Crystal & Symmetry & Case & Functional & Remark & Result & observed \\
\hline
ClCrO & - & neutral Cl-site vacancy in a sheet, calculated in a cell of 24 atoms & vdW-DF-C09 & doubtful & electron affinity 4.78 eV & - \\
AsB & P$\bar{6}$m2 & ultrathin sheet, 1-layer & rev-vdW-DF2 & - & calculated smallest direct gap 0.778 eV & bulk AsB (zinc blende, F-43m): smallest direct gap 4.12 eV (300 K, spectroscopic ellipsometry) \\